Simulation summary

MgP2 (Cmce), Pb substituting for P (3-fold site), 1 in 48 by HSE => unit-cell edge length a 7.450 Å, cell length b 8.381 Å, c-axis length 10.90 Å, average of the 2 shortest interatomic distances from the doping site 2.575 Å, ΔV/V (per-atom volumes) 1.461 %
VCrMoMn3 (I4/mmm) by TM (remark: doubtful: the cells may be in different spin or electronic states, so their differences needn't come from the stated change) => DOS within ~0.4 eV of EF 0.872 states/eV per atom
La5PtZn4 (P4/mmm, #123), (101)-oriented surface, 14.5 Å thin film by GGA-PBEsol => DOS within ~0.2 eV of EF 1.009 states/eV per atom
Ca2MnI6 (R-3), sheet, 2 layers by HISS => net spin moment 0.56 μB/atom
In3Ga4P7 (R3m, #160), neutral point defect P_Ga (site 1 of 4), 42-atom supercell by GGA-PBEsol => theoretical HOMO-LUMO gap 0.032 eV
MoSSe (P3m1, #156) by HSE06+D3(BJ) => theoretical maximum gap around the Fermi energy 0.965 eV, theoretical HOMO-LUMO gap 0.965 eV; vs expt.: MoSSe (Janus 1H monolayer, P3m1): optical gap 1.75 eV (monolayer, 77 K, photoluminescence)
cesium cadmium bromide (CsCdBr3) (P63/mmc, #194), neutral point defect Cd_i, 30 atoms per supercell, pure elements as reference by PET-OMat-S+D3(BJ) (machine-learned potential) => defect formation energy 1.62 eV
CrSi2-type niobium digermanide, (0001)-oriented surface, 9.0 Å thin film by HSE (remark: doubtful: it includes the strain energy of another functional's geometry) => E_surf 2.06 J m⁻²
Y2PtSi3 (P6/mmm, #191), point defect Co_Pt, 1 of 4 replaced by r²SCAN => DOS within ~0.4 eV of EF 0.338 states/eV per atom
Ag2V3S6Te (P-62m, #189) by PBEsol+DMFT => largest long-lived d-shell local moment in the paramagnetic state 0.302 μ_B, largest instantaneous d-electron local moment 1.828 μ_B, ratio of the quasiparticle effective mass to the band mass 1.336
Ti3ZnCN (P-3m1, #164), neutral point defect Zn_Ti (next to 3 N), 48 atoms per supercell, pure elements as reference by LDA (remark: doubtful: it includes the strain energy of another functional's geometry) => defect formation energy 2.47 eV
WRh2Co (Ama2, #40), neutral point defect Co_W, 32-atom supercell by rMS-RPBEl (remark: doubtful) => total spin magnetic moment of the cell 13 μ_B
Y12In3Al (P4/mmm), Zn substituting for In (site 2 of 2), 1 in 6 by r2SCAN+rVV10 => DOS within ~0.4 eV of EF 1.147 states/eV per atom
Sc5O2 (C2/c) by r²SCAN => unit-cell edge length a 14.26 Å, cell length b 5.536 Å, c-axis length 6.127 Å, cell angle beta (conventional cell) 104.5 deg
rocksaline MgMoN2, (11-20)-oriented surface, 5.8 Å thin film by r2SCAN+D3(BJ) => E_surf 3.79 J m⁻²
SnGe4 (I41/a), (110) surface, 9.8 Å film, hydrogen-capped by HSE (remark: doubtful: it includes the strain energy of another functional's geometry) => γ (relative to bulk and molecular H2) 0.439 J m⁻²